Calculated properties

crystal; symmetry; experiment; functional; remark; result
orthorhombic Mn2Co3Al; Cmmm, orthorhombic; -; DFT (r2SCAN); -; "maximum local moment m_max 2.95 μB; saturation magnetic polarisation Js 1.38 T; absolute spin polarisation at the Fermi level 67 %; energy gain of the FM state over the most stable alternative spin configuration 50 meV per magnetic atom"
R-phase BiFeO3; -; "ordered moment = 3.8 μB (for Fe, approximate); BiFeO3 (R3c): saturation magnetisation = 0.0013 T (298 K, approximate, epitaxial film of an antiferromagnet)"; DFT (r2SCAN); -; "maximum local moment m_max 3.75 μB; saturation magnetic polarisation Js 0.00 T; energy gain of the FM state over the most stable alternative spin configuration -280 meV per magnetic atom"
Sm4AlS2; Cmcm; -; r2SCAN+rVV10; "4f moments left out; the magnetic order is undecided"; "maximum local moment m_max 0.08 μB; saturation magnetic polarisation Js 0.05 T; absolute spin polarisation at the Fermi level 12 %"
güggenite (Cu2MgO3); -; ordered moment = 0.32 μB (for Cu, very low temperature); DFT (r2SCAN); -; "maximum local moment m_max 0.56 μB; saturation magnetic polarisation Js 0.00 T; energy gain of the FM state over the most stable alternative spin configuration -115 meV per magnetic atom"
BaFeTeO6; P312; -; r2SCAN+U; the magnetic order is undecided; "maximum local moment m_max 3.41 μB; saturation magnetic polarisation Js 0.35 T; energy gain of the FM state over the most stable alternative spin configuration 0.0 meV per magnetic atom"
monoclinic CaMn3Al9; C2/m, monoclinic; -; DFT (r2SCAN); -; "maximum local moment m_max 2.83 μB; saturation magnetic polarisation Js 0.00 T; absolute spin polarisation at the Fermi level 0.00 %; energy gain of the FM state over the most stable alternative spin configuration -13 meV per magnetic atom"
rhombohedral AgNiCo3O8; R-3m, rhombohedral; -; DFT (r2SCAN); the magnetic order is undecided; "maximum local moment m_max 0.49 μB; saturation magnetic polarisation Js 0.16 T; energy gain of the FM state over the most stable alternative spin configuration 1 meV per magnetic atom"
monoclinic NaNiO2; -; ordered moment = 1 μB (monoclinic Jahn-Teller distorted layered structure, powder, for Ni, neutron diffraction); r2SCAN+U; -; "maximum local moment m_max 0.99 μB; saturation magnetic polarisation Js 0.00 T; energy gain of the FM state over the most stable alternative spin configuration -4 meV per magnetic atom"
rhombohedral Mn3Co4Ge; R-3m, rhombohedral; -; DFT (r2SCAN); -; "maximum local moment m_max 3.12 μB; saturation magnetic polarisation Js 1.65 T; absolute spin polarisation at the Fermi level 96.4 %; energy gain of the FM state over the most stable alternative spin configuration 13 meV per magnetic atom"
AlB2-type MnB2; -; ordered moment = 2.6 μB (powder, for Mn, neutron diffraction), saturation moment per atom = 0.0833 μB (AlB2 type, bulk magnetic measurements); DFT (r2SCAN); -; "maximum local moment m_max 2.90 μB; saturation magnetic polarisation Js 0.00 T; absolute spin polarisation at the Fermi level 0.00 %; energy gain of the FM state over the most stable alternative spin configuration -212 meV per magnetic atom"
clinopyroxene CaMnGe2O6; -; ordered moment = 4.44 μB (for Mn, 1.4 K, neutron powder diffraction); r2SCAN+U; -; "maximum local moment m_max 4.21 μB; saturation magnetic polarisation Js 0.00 T; energy gain of the FM state over the most stable alternative spin configuration -8 meV per magnetic atom"
cubic TlUO3; Pm-3m, cubic; -; DFT (r2SCAN); -; "maximum local moment m_max 0.92 μB; saturation magnetic polarisation Js 0.00 T; energy gain of the FM state over the most stable alternative spin configuration -14 meV per magnetic atom"
Ti2S3; C2/m; -; DFT (r2SCAN); the magnetic order is undecided; "maximum local moment m_max 0.23 μB; saturation magnetic polarisation Js 0.00 T; absolute spin polarisation at the Fermi level 0.00 %; energy gain of the FM state over the most stable alternative spin configuration -2 meV per magnetic atom"
ZnNi4O8; R-3m; -; r2SCAN+U; -; "maximum local moment m_max 1.68 μB; saturation magnetic polarisation Js 0.00 T; energy gain of the FM state over the most stable alternative spin configuration -11 meV per magnetic atom"
cubic CuMn2S4; Fd-3m, cubic; -; DFT (r2SCAN); -; "maximum local moment m_max 3.54 μB; saturation magnetic polarisation Js 0.67 T; absolute spin polarisation at the Fermi level 100 %; energy gain of the FM state over the most stable alternative spin configuration 30 meV per magnetic atom"
rhombohedral Fe5Ni2; R-3m, rhombohedral; -; DFT (r2SCAN); -; "maximum local moment m_max 3.00 μB; saturation magnetic polarisation Js 2.29 T; absolute spin polarisation at the Fermi level 64 %; energy gain of the FM state over the most stable alternative spin configuration 119 meV per magnetic atom"
calcite-type VBO3; R-3c; net moment = 0.362 μB/atom (from static magnetisation); hybrid DFT (HSE06); -; "maximum local moment m_max 1.60 μB; saturation magnetic polarisation Js 0.52 T; energy gain of the FM state over the most stable alternative spin configuration 3 meV per magnetic atom"
tetragonal Bi2CuO4; P4/ncc, tetragonal; ordered moment = 0.63 μB (for Cu, very low temperature); hybrid DFT (HSE06); -; "maximum local moment m_max 0.71 μB; saturation magnetic polarisation Js 0.00 T; energy gain of the FM state over the most stable alternative spin configuration -4 meV per magnetic atom"
tetragonal Pr2Mn3CoGe4; P-4m2, tetragonal; -; DFT (r2SCAN); 4f moments left out; "maximum local moment m_max 3.75 μB; saturation magnetic polarisation Js 0.28 T; absolute spin polarisation at the Fermi level 1 %; energy gain of the FM state over the most stable alternative spin configuration -85 meV per magnetic atom"
tetragonal Fe3Rh4Ga; P4/mmm, tetragonal; -; DFT (r2SCAN); -; "maximum local moment m_max 3.41 μB; saturation magnetic polarisation Js 1.43 T; absolute spin polarisation at the Fermi level 73 %; energy gain of the FM state over the most stable alternative spin configuration 26 meV per magnetic atom"
tetragonal CuMnTeO6; P42nm, tetragonal; -; DFT (r2SCAN); -; "maximum local moment m_max 2.73 μB; saturation magnetic polarisation Js 0.25 T; energy gain of the FM state over the most stable alternative spin configuration -49 meV per magnetic atom"
orthorhombic LiNiMnO4; Imma, orthorhombic; -; r2SCAN+U; -; "maximum local moment m_max 2.64 μB; saturation magnetic polarisation Js 0.70 T; energy gain of the FM state over the most stable alternative spin configuration 4.5 meV per magnetic atom"
Ba2CeMnO5; Pnma; -; hybrid DFT (HSE06); -; "maximum local moment m_max 3.90 μB; saturation magnetic polarisation Js 0.00 T; energy gain of the FM state over the most stable alternative spin configuration -58 meV per magnetic atom"
orthorhombic Cu3Cr4Te8; Imm2, orthorhombic; -; DFT (r2SCAN); -; "maximum local moment m_max 3.15 μB; saturation magnetic polarisation Js 0.36 T; absolute spin polarisation at the Fermi level 37 %; energy gain of the FM state over the most stable alternative spin configuration 19 meV per magnetic atom"
monoclinic Cr2VTe4; C2/m, monoclinic; -; r2SCAN+rVV10; -; "maximum local moment m_max 3.31 μB; saturation magnetic polarisation Js 0.61 T; absolute spin polarisation at the Fermi level 98 %; energy gain of the FM state over the most stable alternative spin configuration 12 meV per magnetic atom"
GdFeSb3; Pbcm; -; DFT (r2SCAN); -; "maximum local moment m_max 7.13 μB; saturation magnetic polarisation Js 0.00 T; absolute spin polarisation at the Fermi level 0.00 %; energy gain of the FM state over the most stable alternative spin configuration -43 meV per magnetic atom"
monoclinic CrFe3As4; Pm, monoclinic; -; DFT (r2SCAN); -; "maximum local moment m_max 2.58 μB; saturation magnetic polarisation Js 0.00 T; absolute spin polarisation at the Fermi level 0.00 %; energy gain of the FM state over the most stable alternative spin configuration -41 meV per magnetic atom"
rhombohedral Zn3Cr3O8; R-3m, rhombohedral; -; hybrid DFT (HSE06); -; "maximum local moment m_max 2.44 μB; saturation magnetic polarisation Js 0.64 T; energy gain of the FM state over the most stable alternative spin configuration 1 meV per magnetic atom"
orthorhombic Cs2MnS2; Ibam, orthorhombic; -; DFT (r2SCAN); -; "maximum local moment m_max 4.11 μB; saturation magnetic polarisation Js 0.00 T; energy gain of the FM state over the most stable alternative spin configuration -149 meV per magnetic atom"
perovskite CaRuO3; -; -; DFT (r2SCAN); -; "maximum local moment m_max 1.14 μB; saturation magnetic polarisation Js 0.41 T; absolute spin polarisation at the Fermi level 100 %; energy gain of the FM state over the most stable alternative spin configuration 35 meV per magnetic atom"
tetragonal Sc2Mg2Co; I4/mmm, tetragonal; -; DFT (r2SCAN); -; "maximum local moment m_max 1.50 μB; saturation magnetic polarisation Js 0.00 T; absolute spin polarisation at the Fermi level 0.00 %; energy gain of the FM state over the most stable alternative spin configuration -7 meV per magnetic atom"
orthorhombic CuFeO(PO4); Pnma, orthorhombic; -; r2SCAN+U; -; "maximum local moment m_max 3.94 μB; saturation magnetic polarisation Js 0.00 T; energy gain of the FM state over the most stable alternative spin configuration -59 meV per magnetic atom"